W4Se5S3 [Cm], -3.6% biaxial strain in the (100) plane, other dimensions held by PBE+D3(BJ) -> mean nearest-neighbour distance 2.437 angstrom, shortest W–X distance (X in the first shell) 2.380 angstrom, first-shell W bond distance (max.) 2.519 angstrom
TiNbO4 [I-4m2], +1.6% uniaxial strain along [110] by DFT-LDA (remark: doubtful) -> cell volume per atom 11.8 Å³/atom
TaNbSe8 [P422] by PET-OMat-S (machine-learned potential) -> elastic constant C44 28.92 GPa
Mo4Se7S, isolated sheet, +1% biaxial strain in its plane by GGA-PBEsol -> conduction-band effective mass 0.51 m₀
CuCo2AlO4 [C2/m], -1.5% biaxial strain in the (001) plane by PET-OMAD-S (machine-learned potential) -> energy difference ΔE with respect to the unstrained lattice 5.003 meV atom⁻¹, ⟨σ∥⟩ (tension positive) -5.592 GPa
gold (Au), at 4 GPa by GGA-PBEsol -> unit-cell parameter a 4.051 angstrom, crystallographic density Dx 19.67 g/cc, mean nearest-neighbour distance 2.865 angstrom, shortest Au–X distance (X in the first shell) 2.865 angstrom, first-shell Au bond distance (max.) 2.865 angstrom, dilatation ΔV/V -2.135 %; vs expt.: Au (cubic, Fm-3m) at ambient pressure: a = 4.079 Å (300 K); Au (fc cubic, Fm-3m) at ambient pressure: density = 19.3 g/cm³ (293 K)
Li4Au2AgAl [R-3m] by MACE-MPA-0 (machine-learned potential) -> polycrystalline shear modulus in the Voigt-Reuss-Hill approximation 15.82 GPa, isotropic Young's modulus in the Voigt–Reuss–Hill (VRH) scheme 43.17 GPa, elastic constant C11 102.5 GPa, elastic constant C12 38.95 GPa, elastic constant C13 20.29 GPa, elastic constant C33 112.5 GPa
CdZn7Te8 [R3m], +2% biaxial strain in the (0001) plane by GGA-PBE -> cell volume per atom 31.2 Å³/atom
CoPd [R-3m] by r2SCAN meta-GGA -> density of states N(E) averaged over approximately EF ± 0.2 eV 1.095 states/eV per atom, mean magnitude of the group velocity on the Fermi surface 3.643 10⁵ m/s, spin polarisation near the Fermi level -76.12 %, max. atomic spin moment ms 2.119 Bohr magnetons; vs expt.: CoPd (alloy, Fm-3m): ordered moment = 2 μB (for Co, neutron diffuse scattering)
LaYO3 [P3m1] by revPBE -> conduction-band effective mass 1.06 m₀
Sc3C2Cl [P-3m1] by r2SCAN meta-GGA -> conduction-band effective mass 0.47 m₀
MnFe2Ni3 [C2/m] by MEAM (force field) -> cell volume per atom 11.6 Å³/atom
L10 iron palladium [P4/mmm] by SevenNet-0 (machine-learned potential) -> cell volume per atom 13.8 Å³/atom
AuSbO2 [R-3m], at 10 GPa by MACE-MPA-0 (machine-learned potential) -> cell volume per atom 15.8 Å³/atom
TiWMoNi [F-43m] by GGA-PBE -> unit-cell parameter a 6.178 angstrom, crystallographic density Dx 10.88 g/cc, mean nearest-neighbour distance 2.675 angstrom
Pb4C3Ge [P-4m2], +2% biaxial strain in the (001) plane by GGA-PBE -> density of states N(E) averaged over approximately EF ± 0.2 eV 0.215 states/eV per atom
NbWMo2S8 [P-6m2], at 0.5 GPa by r²SCAN+rVV10+SOC -> calculated band gap Eg 0.00 eV
Pb2AlTaO6 [P4/mmm] by GGA-PBEsol -> calculated band gap Eg 1.47 eV
Ga2Al4NSb5 [P3m1] by GGA-PBE -> calculated band gap Eg 0.00 eV
GaSbAs2 [R3m] by GGA-PBE -> calculated band gap Eg 0.00 eV
corundum-type vanadium(III) oxide [R-3c], +3% uniaxial strain along [0001], other dimensions held by GGA-PBE -> total magnetic moment per atom 0.46 μB/atom
Ti3V3GeSi2 [P-62m] by PET-OMat-S (machine-learned potential) -> cell volume per atom 14.8 Å³/atom
TiTa2NbO8 [Cmmm] by MACE-MPA-0 (machine-learned potential) -> polycrystalline shear modulus in the Voigt-Reuss-Hill approximation 82.29 GPa, isotropic Young's modulus in the Voigt–Reuss–Hill (VRH) scheme 220.9 GPa, VRH Poisson's ratio 0.342, longitudinal wave velocity of the polycrystalline aggregate 6.803 km/s, polycrystalline shear wave velocity 3.331 km/s, ΘD (elastic) 489.7 K
GST124 (GeSb2Te4), isolated sheet by GGA-PBE -> mean nearest-neighbour distance 2.984 angstrom, distance between the outermost atomic planes 11.14 angstrom, unit-cell parameter a 4.259 angstrom, average nearest-neighbor distance at the 6-coordinate Sb site 3.096 angstrom
akimotoite (magnesium metasilicate) [R-3], at 2.5 GPa by HSE06@PBE -> calculated band gap Eg 8.30 eV; vs expt.: MgSiO3 (enstatite, Pbca) at ambient pressure: band gap = 8.8 eV (300 K, normal-incidence specular reflectance)
In4TiAlAs5P [Cm] by GGA-PBE -> cell volume per atom 27.3 Å³/atom
HgClI [P-4m2], +4.5% shear strain between [100] and [001] by PBE+D3(BJ) (remark: doubtful) -> hole effective mass (harmonic mean over directions) 0.574 m₀
anatase hafnia [I41/amd] by GW (G₀W₀@PBE) -> calculated minimum direct band gap 6.566 eV; vs expt.: HfO2 (phase not stated): smallest direct gap = 5.9 eV
Zn8S5Se3 [P3m1], -2% uniaxial strain along [1-100] by HSE06@PBE -> calculated minimum direct band gap 2.412 eV
2H-molybdenum ditelluride [P63/mmc], -0.75% biaxial strain in the (0001) plane by HSE06@PBE -> calculated band gap Eg 1.13 eV; vs expt.: unstrained MoTe2 (2H, P63/mmc): band gap = 1.0 eV (indirect, bulk)
BiRuFe2O6 [R3] by CHGNet 0.3.0 (machine-learned potential) -> cell volume per atom 12.2 Å³/atom
CaMgAsBr [Pmm2], at 1 GPa by GGA-PBE -> unit-cell parameter a 4.627 angstrom, b lattice parameter 4.758 angstrom, cell parameter along the c axis 5.803 angstrom, crystallographic density Dx 2.849 g/cc, mean nearest-neighbour distance 2.678 angstrom, shortest Ca–X distance (X in the first shell) 2.809 angstrom